First-principles data

* Cs$_{2}$LiScBr$_{6}$ [R$\bar{3}$m, rhombohedral]: hybrid DFT (HSE06) theoretical band gap E$_{g}$ 4.45 eV
* Rb$_{2}$TlLuF$_{6}$ [P2$_{1}$, monoclinic]: hybrid DFT (HSE06) theoretical band gap E$_{g}$ 5.36 eV
* cobaltous chloride [Cmce, orthorhombic]: hybrid DFT (HSE06) theoretical band gap E$_{g}$ 4.16 eV; vs experiment: CoCl2 (R-3m): optical gap 3.35 eV (single crystal, charge-transfer absorption edge)
* SrZnBr$_{4}$ [P$\bar{4}$2$_{1}$c, tetragonal]: r²SCAN+rVV10 theoretical band gap E$_{g}$ 4.23 eV